formula & symmetry & system & method & remark & result & observed \\
\hline
Zn3STe2 & P3m1 & -0.5% uniaxial strain along [1-100] & PBEsol+D3 & - & calculated direct band gap 0.392 eV & - \\
Zn2Cd3MgSe6 & Cm & -1.5% biaxial strain in the (001) plane & sX-LDA & - & calculated direct band gap 1.690 eV & - \\
Mg5TeSe4 & Immm & +2% biaxial strain in the (100) plane, other dimensions held & B3PW91 & - & calculated direct band gap 1.968 eV & - \\
GaS & R-3m & - & r²SCANh & - & calculated direct band gap 2.721 eV & GaS (3-layer polytype, R-3m): band gap = 2.55 eV (film, room-temperature photoluminescence) \\
Ge2HfSiO8 & Pmmm & - & DD-r²SCANH & - & calculated direct band gap 4.499 eV & - \\
In2YNaBr6 & R3 & - & r2SCAN meta-GGA & - & calculated direct band gap 3.665 eV & - \\
RbKGeF6 & P312 & - & HSE06 hybrid DFT & - & calculated direct band gap 8.184 eV & - \\
SnZn6SSe6 & R3m & - & HISS & - & calculated direct band gap 2.100 eV; hole effective mass (harmonic mean over directions) 2.504 m0 & - \\
Zr2HfS5Te & P1 & - & HSE06+D3 & - & calculated direct band gap 1.860 eV; hole effective mass (harmonic mean over directions) 0.379 m0 & - \\
CdCl2 & R-3m & - & HSE06 hybrid DFT & - & calculated direct band gap 4.998 eV & band gap = 6.4 eV (single crystal, near-normal-incidence reflectance) \\
PbC2O4 & C2/c & +1.6% biaxial strain in the (010) plane, other dimensions held & OFR2 & - & calculated direct band gap 2.995 eV & - \\
InAl5P2As4 & P3m1 & - & HSE06 hybrid DFT & - & calculated direct band gap 2.051 eV; 50th-percentile optical transition energy 5.150 eV & - \\
Mg2Ge3ZnO6 & Pm & on the lattice of Mg2Sn3ZnO6 & HSE06 hybrid DFT & - & calculated direct band gap 2.248 eV; 50th-percentile optical transition energy 6.729 eV & - \\
chalcopyrite AgInS2 & I-42d & +2.25% biaxial strain in the (001) plane, other dimensions held & PBE0-1/3 & - & calculated direct band gap 2.749 eV & unstrained AgInS2 (tetragonal chalcopyrite, I-42d): band gap = 1.87 eV \\
Al4Ge4Te3S & Pm & on the lattice of Ga4Ge4Te3S & HLE17 & - & calculated direct band gap 1.165 eV & - \\
Al2TeSe2 & P1 & on the lattice of Ga2TeSe2 & HSE12 & - & calculated direct band gap 3.311 eV & - \\
Sc2Si4O11 & P-1 & +0.8% uniaxial strain along [100] & DSH & - & calculated direct band gap 8.438 eV & - \\
Mg2GeS4 & P-3m1 & - & DD-RSH-CAM & - & calculated direct band gap 3.377 eV & - \\
ZnSnPb3Te5 & R3m & - & HISS & doubtful: the gap is so narrow that the bands may be crossed or inverted & calculated direct band gap 0.776 eV & - \\
SiSn & I-4 & +1.6% biaxial strain in the (001) plane, other dimensions held & GLLB-SC & - & calculated direct band gap 1.094 eV & - \\
ZnCdMg2Te4 & Cm & -1% uniaxial strain along [001] & evGW0@r²SCAN & - & calculated direct band gap 2.769 eV & - \\
C4H9PO4Se & Pc & at 4 GPa & GW (G₀W₀@HSE06) & - & calculated direct band gap 7.063 eV & - \\
PtCs2F6 & P-3m1 & +2.25% shear strain between [1-100] and [11-20] & B3LYP & - & calculated direct band gap 5.058 eV & - \\
VS2H & R3m & - & optB88-vdW & - & calculated direct band gap 1.973 eV & - \\